First-principles data

crystal; symmetry; lab value; theory; volume [Å³/atom]
TmGaO3; P63cm; -; r2SCAN; 11.8
Ti4AgIn; Cmmm; -; r2SCAN; 17.8
Li3Sc5O8; P-4m2; -; r2SCAN; 10.1
Nb2BN; Cmcm; -; r2SCAN; 11.0
SrCdGe; Pnma; -; r2SCAN; 25.6
half-Heusler MgCuSb; -; volume 19.55 Å³/atom (diffraction); r2SCAN; 19.7
Zr3GeSi; Cmmm; -; r2SCAN; 19.1
Cu3GeH; Pm-3m; -; r²SCAN+rVV10; 10.5
Fe9Ir3B4; Pm; -; r2SCAN; 10.6
Au3SnP7; P21/m; -; r2SCAN; 19.4
La3Sb2Te; Immm; -; PBEsol; 33.3
Sb4AsTe7; P-3m1; -; rev-vdW-DF2; 31.5
Cd3Ti2O7; Cmc21; -; HSE06; 11.6
Th4ZnGa3; Imm2; -; r2SCAN; 25.6
Ba3Mg4Sn4; Immm; -; r2SCAN; 30.7
SrHfSb2; R-3m; -; r²SCAN+rVV10; 29.6
Ag2AlBSe4; I-4; -; HSE06; 21.9
HfCd; P4/nmm; -; r²SCAN+rVV10; 20.9
Ti8CN3; Cmmm; -; r2SCAN; 12.5
Zr(SO4)2; Pnma; volume 11.60 Å³/atom (diffraction); r²SCAN+rVV10; 11.6
Sc2GeTe4; C2/m; -; r2SCAN; 30.1
Mn6AlGe; C2/m; -; r2SCAN; 14.1
CaGaAlSe4; I-4; -; r2SCAN; 26.6
HfZr9In2; P4/mmm; -; r2SCAN; 22.7